First-principles data

According to r2SCAN, Al₂OsSiTh (space group No. 107) has a ρ_calc of 8.87 g/cm^3, an energy above the lowest-energy combination of other phases of 58 meV per atom, an E_coh per atom of 5.80 eV/atom and a density of states at the Fermi energy of 0.44 per eV per atom.
At the r2SCAN level, BaLaO₅Ti₂ (space group No. 123) (remark: the magnetic order is undecided) shows a magnetic moment of 0.06 Bohr magnetons per atom.
At the r2SCAN level, AuLuPb (space group No. 62) (no spin) shows a formation enthalpy of -0.49 eV/atom.
According to r2SCAN, Br₆CdK₂Mg (space group No. 11) has a formation enthalpy of -1.64 eV/atom.
According to the RPA on formation and cohesion (on PBEsol's orbitals), monoclinic ClKO₃ has a RPA atomization energy per atom of 2.53 eV/atom and a random-phase-approximation (RPA) formation energy of -0.71 eV/atom. In the lab, it shows a formation enthalpy of -0.8244 eV/atom (298.15 K, National Bureau of Standards evaluation of thermochemical measurements).
At the r2SCAN+rVV10 level, Cl₂O₄PaU (space group No. 2) shows a largest site-resolved magnetic moment of 0.84 Bohr magnetons, a saturation magnetization of 0.00 T and a magnetic energy difference ΔE = E_other − E_FM (lowest-energy other order) of -2 meV per magnetic atom.
According to r2SCAN, KCu3Cd(CN)6 (space group P312) has a ρ_calc of 2.60 g/cm^3, an energy above the lowest-energy combination of other phases of 246 meV per atom and an E_coh per atom of 5.03 eV/atom.
At the r2SCANh level, Mg₄O₅Zn (space group No. 12) shows an average volume per atom of 9.3 Å^3/atom.